Computed values

When YGaTl (P-62m) is calculated with DFT-r2SCAN, the average DOS within approximately ±0.2 eV of the Fermi level is 0.584 states/eV per atom.
We ran RPBE on a sheet of HfSnS₂Te₂ (+1.5% uniaxial strain in its plane, at right angles to a shortest lattice vector) and found that its average DOS within approximately ±0.2 eV of the Fermi level is 0.254 states/eV per atom.
When TiNbO₄ (No. 65) is calculated with DFT-PBEsol, the average DOS within approximately ±0.2 eV of the Fermi level is 0.575 states/eV per atom.
We ran WC on Pd₂Ni₂GeSi₃ (No. 6) and found that its average DOS within approximately ±0.2 eV of the Fermi level is 0.304 states/eV per atom.
We ran DFT-r2SCAN on Lu₂MoN₂O₂ (No. 187) (at 2.5 GPa) and found that its average DOS within approximately ±0.2 eV of the Fermi level is 0.175 states/eV per atom and its max. atomic spin moment m_s is 0.575 Bohr magnetons.
We ran DFT-PBE on Zr₃Fe₄Sb₂ (No. 189) and found that its average DOS within approximately ±0.2 eV of the Fermi level is 0.800 states/eV per atom.
When FePtNi₂ (No. 187) (+2.4% uniaxial strain along [1-100]) is calculated with DFT-PBE, the average DOS within approximately ±0.2 eV of the Fermi level is 1.119 states/eV per atom, the ⟨v_F⟩ is 2.822 10⁵ m/s, the spin polarisation near the Fermi level is -66.96 %, the max. atomic spin moment m_s is 2.735 Bohr magnetons, the E_strain is 5.540 meV atom⁻¹ and the uniaxial normal stress (compression negative) is 5.946 GPa.
We ran DFT (LDA) on CoNi₃ (No. 166) and found that its average DOS within approximately ±0.2 eV of the Fermi level is 1.228 states/eV per atom, its ⟨v_F⟩ is 2.892 10⁵ m/s, its spin polarisation near the Fermi level is -70.87 % and its max. atomic spin moment m_s is 1.540 Bohr magnetons. Experimentally, CoNi3 (alloy, Fm-3m) has an ordered moment of 1.9 μB (for Co, neutron diffuse scattering).
When B2 FeTi is calculated with DFT-PBE, the average DOS within approximately ±0.2 eV of the Fermi level is 0.283 states/eV per atom and the ⟨v_F⟩ is 4.508 10⁵ m/s.
When PCoO₃ (No. 99) (at 5 GPa) is calculated with DFT-PBE, the average DOS within approximately ±0.2 eV of the Fermi level is 0.472 states/eV per atom.
When Be (P63/mmc) is calculated with AM05, the average DOS within approximately ±0.2 eV of the Fermi level is 0.066 states/eV per atom.
When InAuAl2P4 (Pmm2) (-2.4% uniaxial strain along [010], other dimensions held) is calculated with DFT-PBEsol, the average DOS within approximately ±0.2 eV of the Fermi level is 0.310 states/eV per atom, the E_strain is 4.064 meV atom⁻¹ and the uniaxial normal stress (compression negative) is -2.695 GPa.
We ran DFT-PBEsol on Co₂CuAl₂ (No. 139) and found that its average DOS within approximately ±0.2 eV of the Fermi level is 0.715 states/eV per atom, its spin polarisation near the Fermi level is -53.53 % and its max. atomic spin moment m_s is 1.365 Bohr magnetons.
We ran DFT-PBE on La₂Sc₂SnSi (No. 107) (-0.5% biaxial strain in the (001) plane) and found that its average DOS within approximately ±0.2 eV of the Fermi level is 1.399 states/eV per atom, its E_strain is 0.454 meV atom⁻¹ and its average in-plane stress (tensile positive) is -0.563 GPa.
We ran DFT-PBEsol on a sheet of Fe2SbCl and found that its average DOS within approximately ±0.2 eV of the Fermi level is 0.402 states/eV per atom and its max. atomic spin moment m_s is 2.376 Bohr magnetons.
When ZrTa3Si4 (Pm) is calculated with DFT-PBEsol, the average DOS within approximately ±0.2 eV of the Fermi level is 0.491 states/eV per atom.
We ran DFT (LDA) on HfTaSnS₆ (No. 156) (at 4 GPa) and found that its average DOS within approximately ±0.2 eV of the Fermi level is 0.249 states/eV per atom.
We ran DFT-PBE on NbPtSiP (P4/nmm) and found that its average DOS within approximately ±0.2 eV of the Fermi level is 0.388 states/eV per atom.
We ran DFT-r2SCAN on CaRuO₂Se (No. 123) (at 10 GPa) and found that its average DOS within approximately ±0.2 eV of the Fermi level is 0.585 states/eV per atom.
When WMo₂ (No. 164) (-1% biaxial strain in the (0001) plane) is calculated with DFT-r2SCAN, the average DOS within approximately ±0.2 eV of the Fermi level is 0.495 states/eV per atom, the ⟨v_F⟩ is 8.141 10⁵ m/s and the average in-plane stress (tensile positive) is -4.797 GPa.
We ran DFT-PBEsol on AgAuCu₃Al₅ (No. 8) and found that its average DOS within approximately ±0.2 eV of the Fermi level is 0.225 states/eV per atom.
When AgInCuSn (Pm) (at 0.5 GPa) is calculated with PBEsol+D3(BJ), the average DOS within approximately ±0.2 eV of the Fermi level is 0.362 states/eV per atom.
When Ta₂Nb₂C₃Si (No. 160) (+1.5% uniaxial strain along [0001]) is calculated with DFT (LDA), the average DOS within approximately ±0.2 eV of the Fermi level is 0.503 states/eV per atom, the E_strain is 2.409 meV atom⁻¹ and the uniaxial normal stress (compression negative) is 4.378 GPa.
We ran DFT-r2SCAN on MgCd2CoO4 (P3m1) (remark: not the ground state) and found that its average DOS within approximately ±0.2 eV of the Fermi level is 0.147 states/eV per atom, its spin polarisation near the Fermi level is -91.06 % and its max. atomic spin moment m_s is 2.438 Bohr magnetons.